{"compound": "AlB2-type chromium diboride", "system": "under biaxial strain of -1% in the (0001) plane", "method": "BLYP+SOC", "density of states within about 0.2 eV of the Fermi level [states/eV per atom]": 0.731, "largest spin moment on one atom [μB]": 0.891, "largest orbital moment on one atom, in size [μB]": 0.010, "experiment": "unstrained CrB2 (hexagonal C32 (AlB2-type), P6/mmm): ordered moment = 0.5 μB (single crystal, for Cr, neutron scattering)"}
{"compound": "BaGe5", "space_group": "P6/mmm, #191", "method": "LDA", "remark": "doubtful", "density of states within about 0.2 eV of the Fermi level [states/eV per atom]": 0.323}
{"compound": "NbS2 (niobium(IV) sulfide)", "space_group": "P42/mnm, #136", "method": "r²SCAN", "density of states within about 0.2 eV of the Fermi level [states/eV per atom]": 0.493}
{"compound": "TiTaRe2Mo2", "space_group": "Imm2, #44", "method": "LAK", "density of states within about 0.2 eV of the Fermi level [states/eV per atom]": 0.993}
{"compound": "NaAc2RuSe6", "space_group": "Fm-3m", "method": "LDA", "remark": "not the ground state; doubtful", "density of states within about 0.2 eV of the Fermi level [states/eV per atom]": 1.144, "spin polarisation near the Fermi level [%]": 9.26}
{"compound": "Pt7Cu", "space_group": "Fm-3m, #225", "system": "under biaxial strain of +1% in the (001) plane", "method": "r²SCAN", "density of states within about 0.2 eV of the Fermi level [states/eV per atom]": 1.198, "energy relative to the unstrained cell [meV/atom]": 2.431, "mean in-plane stress, positive in tension [GPa]": 2.623}
{"compound": "Ag4Mg5Al", "space_group": "P4/mmm", "method": "MS-B86bl", "remark": "doubtful", "density of states within about 0.2 eV of the Fermi level [states/eV per atom]": 0.306}
{"compound": "ScZn2Ga", "space_group": "Cmcm", "method": "PBEsol", "density of states within about 0.2 eV of the Fermi level [states/eV per atom]": 0.334}
{"compound": "IrPt4Al5", "space_group": "P4/mmm, #123", "method": "HSEsol", "density of states within about 0.2 eV of the Fermi level [states/eV per atom]": 0.311}
{"compound": "NbMn2Ga", "space_group": "Fm-3m, #225", "method": "WC", "density of states within about 0.2 eV of the Fermi level [states/eV per atom]": 1.059, "mean Fermi velocity [10⁵ m/s]": 1.936, "spin polarisation near the Fermi level [%]": 7.22, "largest spin moment on one atom [μB]": 2.304}
{"compound": "BaNa4Y4", "space_group": "I4/mmm, #139", "method": "HSE06", "density of states within about 0.2 eV of the Fermi level [states/eV per atom]": 0.759}
{"compound": "Zr4P3O", "space_group": "Cmmm, #65", "system": "under +3.6% shear between [001] and [010]", "method": "PBEsol", "density of states within about 0.2 eV of the Fermi level [states/eV per atom]": 0.514, "energy relative to the unstrained cell [meV/atom]": 3.250, "shear stress [GPa]": 1.796}
{"compound": "MnFe5CoNi", "space_group": "Immm", "method": "PBEsol", "density of states within about 0.2 eV of the Fermi level [states/eV per atom]": 1.160, "spin polarisation near the Fermi level [%]": -5.09, "largest spin moment on one atom [μB]": 2.414}
{"compound": "CrB-type ScSi", "space_group": "Cmcm", "system": "+3% biaxial strain in the (100) plane", "method": "HSE12s", "density of states within about 0.2 eV of the Fermi level [states/eV per atom]": 0.427, "mean Fermi velocity [10⁵ m/s]": 5.617}
{"compound": "La4CoBi2", "space_group": "I4/mmm", "method": "BEEF-vdW", "density of states within about 0.2 eV of the Fermi level [states/eV per atom]": 0.915}
{"compound": "Sc4Co2Cu", "space_group": "R-3m, #166", "method": "r²SCAN", "density of states within about 0.2 eV of the Fermi level [states/eV per atom]": 0.642}
{"compound": "rocksalt gallium monotelluride", "space_group": "Fm-3m, #225", "method": "PBEsol", "density of states within about 0.2 eV of the Fermi level [states/eV per atom]": 0.386, "mean Fermi velocity [10⁵ m/s]": 11.79}
{"compound": "Zr2Si (dizirconium silicide)", "space_group": "I4/mcm, #140", "method": "v2-sregTM", "density of states within about 0.2 eV of the Fermi level [states/eV per atom]": 0.509}
{"compound": "Ba2CaRuSe6", "space_group": "I4/m", "system": "-1.2% biaxial strain in the (001) plane", "method": "SOGGA", "density of states within about 0.2 eV of the Fermi level [states/eV per atom]": 0.651, "largest spin moment on one atom [μB]": 0.000}
{"compound": "NbNiSi", "space_group": "Imm2", "method": "vdW-DF-cx", "density of states within about 0.2 eV of the Fermi level [states/eV per atom]": 0.484}
{"compound": "Pt7Ag", "space_group": "Fm-3m, #225", "method": "PBEsol", "density of states within about 0.2 eV of the Fermi level [states/eV per atom]": 1.313, "shear modulus (Hill average) [GPa]": 82.16, "Young's modulus (Hill average) [GPa]": 223.4, "elastic constant C11 [GPa]": 347.0, "elastic constant C12 [GPa]": 225.3, "elastic constant C44 [GPa]": 100.5}
{"compound": "MnPtGa2", "space_group": "P4/mmm, #123", "method": "WC", "remark": "not the ground state", "density of states within about 0.2 eV of the Fermi level [states/eV per atom]": 0.527, "mean Fermi velocity [10⁵ m/s]": 3.885, "spin polarisation near the Fermi level [%]": -41.49, "largest spin moment on one atom [μB]": 2.229, "magnetocrystalline anisotropy (positive for an easy axis) [meV/atom]": 0.203, "magnetocrystalline anisotropy per volume (positive for an easy axis) [MJ/m³]": 2.346}
{"compound": "ScRuSn5", "space_group": "P4/mmm, #123", "method": "r²SCAN", "density of states within about 0.2 eV of the Fermi level [states/eV per atom]": 0.480}
{"compound": "ZrTa2S2Se4", "space_group": "P3m1, #156", "method": "rev-vdW-DF2", "density of states within about 0.2 eV of the Fermi level [states/eV per atom]": 0.660}
{"compound": "W3Pt", "space_group": "Pm-3n, #223", "system": "in the unit cell of Nb3Pt", "method": "optB88-vdW", "density of states within about 0.2 eV of the Fermi level [states/eV per atom]": 1.041}
{"compound": "AsS (arsenic(II) sulfide)", "space_group": "P63/mmc, #194", "method": "SCAN+rVV10", "density of states within about 0.2 eV of the Fermi level [states/eV per atom]": 0.439, "mean Fermi velocity [10⁵ m/s]": 9.364, "energy relative to the C2/c structure [meV/atom]": 453.0}
{"compound": "quaternary Heusler CrFeCoGe", "space_group": "F-43m, #216", "system": "under biaxial strain of -0.8% in the (001) plane", "method": "HSE12s", "density of states within about 0.2 eV of the Fermi level [states/eV per atom]": 0.431, "spin polarisation near the Fermi level [%]": -34.42, "largest spin moment on one atom [μB]": 2.844}
{"compound": "ordered V3Ge0.5Sn0.5", "space_group": "Pm-3, #200", "system": "at 6 gigapascals", "method": "PBEsol", "density of states within about 0.2 eV of the Fermi level [states/eV per atom]": 1.503}
{"compound": "ZrPtGe2", "space_group": "P4/nmm", "method": "HSE06", "density of states within about 0.2 eV of the Fermi level [states/eV per atom]": 0.383}
{"compound": "TiPd", "space_group": "P4/nmm, #129", "method": "WC", "density of states within about 0.2 eV of the Fermi level [states/eV per atom]": 1.017, "mean Fermi velocity [10⁵ m/s]": 2.419}
{"compound": "LuGeSi", "space_group": "Cmcm", "system": "on the lattice of YGeSi", "method": "v2-sregTM", "density of states within about 0.2 eV of the Fermi level [states/eV per atom]": 0.396}
{"compound": "LuCu2Si", "space_group": "Cmcm, #63", "system": "under biaxial strain of +1% in the (100) plane", "method": "TM", "density of states within about 0.2 eV of the Fermi level [states/eV per atom]": 0.395}